Computed values

| Crystal | Symmetry | Case | experiment | Method | Volume per atom [Å³ per atom] |
|---|---|---|---|---|---|
| LiMnAsO4 | I-4 | -1.6% uniaxial strain along [001] | - | PBE | 14.0 |
| C6 Hf1 Si5 | P3m1, no. 156 | - | - | GFN1-xTB (tight binding) | 12.1 |
| Ge3Sn3Si2 | Cm | - | - | PBE | 28.9 |
| ordered Rb0.5K0.5MgF3 | P4/mmm, no. 123 | ε_biax = -0.8% in the (001) plane | - | PBE | 13.8 |
| magnesium chromium nickel oxide (Mg6CrNi3O12) | R32, no. 155 | - | - | PBE+U | 10.4 |
| silver antimonide (AgSb3) | Pm-3m, no. 221 | - | - | PBE | 25.6 |
| ordered Cd0.5Zn0.5O | P3m1, no. 156 | ε_biax = +2% in the (0001) plane | - | PBEsol | 14.2 |
| B2 RuTa | - | - | volume 16.19 Å³/atom (diffraction) | PBE | 16.0 |